DFT results

titanium orthosilicate (TiSiO4) (Cmmm, orthorhombic) / r²SCAN / calculated minimum vertical gap between the valence and conduction bands: 1.49 eV
Cs2CdGeSe4 (I-42m, tetragonal) / HSE06 / calculated minimum vertical gap between the valence and conduction bands: 2.95 eV
MgAl3(NO2)F12 (R-3m, rhombohedral) / HSE06 / calculated minimum vertical gap between the valence and conduction bands: 5.57 eV
ordered In0.5Ga0.5N (I-42d, tetragonal) / HSE06 / calculated minimum vertical gap between the valence and conduction bands: 1.53 eV / calculated band gap with SOC: 1.53 eV [experiment: In0.5Ga0.5N (alloy, wurtzite, P63mc): band gap = 1.75 eV (film, 295 K, optical absorption)]
Sb2TeS2 (Pnma, orthorhombic) / HSE06 / calculated minimum vertical gap between the valence and conduction bands: 1.84 eV
α-cadmium diphosphide / r²SCAN+rVV10 / calculated minimum vertical gap between the valence and conduction bands: 1.91 eV [experiment: CdP2 (P43212): band gap = 2.02 eV (single crystal, 293 K)]
CsClF2 (R-3m) / HSE06 / calculated minimum vertical gap between the valence and conduction bands: 5.55 eV
ordered Hf0.5Ti0.5O2 (I41/amd, tetragonal) / PBE0 / calculated minimum vertical gap between the valence and conduction bands: 6.13 eV / calculated band gap with SOC: 6.13 eV / mass density: 6.64 g/cm³ / energy above the lowest-energy combination of other phases: 102 meV/atom [experiment: Hf0.5Ti0.5O2 (Pbcn): density = 7.21 g/cm³; Hf0.5Ti0.5O2 (orthorhombic, Pbcn): optical gap = 3.42 eV (film, annealed, indirect allowed transition, XPS Hf:Ti 0.38:0.62, optical absorption)]
MgP2 (I4122) / r²SCAN / calculated minimum vertical gap between the valence and conduction bands: 1.58 eV
PbGeTeSe (Cm, monoclinic) / HSE06 / calculated minimum vertical gap between the valence and conduction bands: 1.05 eV
bismuth diselenide (BiSe2) (C2/m, monoclinic) / HSE06 / calculated minimum vertical gap between the valence and conduction bands: 1.30 eV
Ga8Ge2As8H9Cl8F (P3m1, trigonal) / HSE06 / calculated minimum vertical gap between the valence and conduction bands: 1.56 eV / calculated band gap with SOC: 1.44 eV